## Te in P3121
DFT (r2SCAN) results
remark: without LO-TO splitting
top zone-centre optical mode: 142 cm-1
measured: highest zone-centre phonon 141.2 cm⁻¹ (powder, Raman)

## tetragonal Hf$_4$Pd in I4/mmm
PET-MAD-S 1.6 (machine-learned potential) results
remark: without LO-TO splitting
top zone-centre optical mode: 144 cm-1

## monoclinic PtAgCu$_2$ in P2/m
EAM (force field) results
mean atomic volume: 13.6 Å³/atom

## ilmenite-type zinc metasilicate in R-3
LDA+U results
mean clamped-ion dielectric constant: 3.701
long-wavelength refractive index n$_∞$ averaged over polarisation directions: 1.924
birefringence (n$_e$ − n$_o$): 0.032
measured: ZnSiO3 (amorphous): refractive index 1.65 (at 589 nm)